First-principles data

Task: estimate the r2SCAN result for monoclinic BaBiO3 [C2/m].
Answer: unit cell dimension a 10.64 Å, b-axis length 6.150 Å, unit cell dimension c 6.207 Å, crystallographic density Dx 7.903 g/cm^3, nearest-neighbor distance averaged over all atoms 2.258 Å and conventional unit-cell parameter β 125.3 deg
In experiments on BaBiO3 (C2/m), a = 4.354 Å (perovskite, pseudo-cubic cell parameter of monoclinic crystal, powder x-ray diffraction, on the paper's own axes). In experiments on BaBiO3 (orthorhombic), the density is 7.88 g/cm³.

Task: estimate the r²SCAN+D3(BJ) result for rhombohedral AlTe [R3m] (pressurized to 6 GPa).
Answer: mean atomic volume 27 Å3/atom

Task: estimate the TASK result for tetragonal HfRh2Co [P4/mmm].
Answer: total magnetic moment per atom 0.6 μ_B/atom

Task: estimate the PBEsol result for tetragonal RbLiCaSe2 [I-4m2].
Answer: minimum optical phonon frequency ω_min at the Γ point (imaginary modes negative) 30.70 1/cm, orientationally averaged electronic relative permittivity εr,∞ 4.059, long-wavelength index of refraction (isotropic average) 2.015 and ne − no -0.077

Q: What does PBEsol give for monoclinic Ba3LaO4 [C2/m]?
A: The heat of formation is -2.7 eV atom⁻¹.

Q: What does HSE06 give for rhombohedral ordered Cd0.25Zn0.75S [R3m] (pressurized to 0.5 GPa)?
A: The theoretical Eg (direct) is 2.683 eV.
When Cd0.25Zn0.75S (alloy, P63mc) is measured, the band gap is 3.2 eV (film, optical absorption).

Task: estimate the PBEsol result for rutile IrO2 (uniaxially strained by +3% along [001], zero transverse strain).
Answer: resistivity ρ at 300 K 9 μΩ cm
Experiment gives unstrained IrO2 (rutile, P42/mnm) a resistivity of 35 μΩ cm (bulk).

Q: What does LDA give for trigonal HfSnPt3Se10 [P3m1] (pressurized to 1.5 GPa)?
A: The density of states N(E) averaged over approximately EF ± 0.4 eV is 0.217 states/eV per atom.

Q: What does vdW-DF-cx give for Ba2Ir2CoRhB4 [C222]?
A: The density of states N(E) averaged over approximately EF ± 0.4 eV is 0.322 states/eV per atom and the ΔE_mix vs. I-4m2 BaIrRhB2 and I-4m2 BaIrCoB2 is 4.141 meV/atom.

Q: What does PBEsol give for monoclinic ScTaO4 [C2/c]?
A: The crystallographic density Dx is 7.386 g/cm^3, the nearest-neighbor distance averaged over all atoms is 1.940 Å, the unit cell dimension a is 6.735 Å, the b-axis length is 10.54 Å, the unit cell dimension c is 4.918 Å and the conventional unit-cell parameter β is 131.7 deg.

Task: estimate the mBEEF result for orthorhombic TiSi3C4 [Amm2] (biaxial ε∥ = -1%, (001) plane).
Answer: strain energy 2.615 meV/atom and average in-plane stress (tensile positive) -3.719 GPa

Task: estimate the r2SCAN result for trigonal TaZrC [P3m1].
Answer: theoretical E_gap 0.0 eV